| compound | space group | functional | volume [Å³ per atom] | experiment |
|---|---|---|---|---|
| zinc-blende GaN | F-43m | DFT (LDA) | 11.5 | GaN (P63mc): volume = 11.52 Å³/atom (diffraction) |